First-principles data

## hexagonal C2 F1 K1 O6 Pb2 (P6$_3$/mmc, no. 194), freestanding sheet, 1L
PET-OMAD-S+D3(BJ) (machine-learned potential) results
energy of cleavage: 0.72 J/m²

## tetragonal F13 K1 Sb4 (I$\bar{4}$, no. 82), neutral F vacancy (site 4 of 4), supercell of 36 atoms
DFT-HSE06 results
average outward displacement of the defect's nearest neighbors: -0.163 Å
greatest distance moved by any host atom: 0.219 Å

## monoclinic O6 Sr2 Te1 Zn1 (C2/m, no. 12), Cl at the O position (5-fold site), 1 of 24 replaced
DFT-HSE06 results
calculated largest gap near E$_F$: 2.432 eV
calculated energy gap between occupied and unoccupied states: 0.000 eV
expt.: undoped O6 Sr2 Te1 Zn1 (C2/m): band gap = 4.14 eV (powder, 298 K, diffuse reflectance)

## monoclinic tungsten dichloride dioxide (Cc, no. 9), freestanding sheet, 3-layer-thick film
DFT (LDA) results
E$_{vac}$ − E$_{VBM}$: 8.11 eV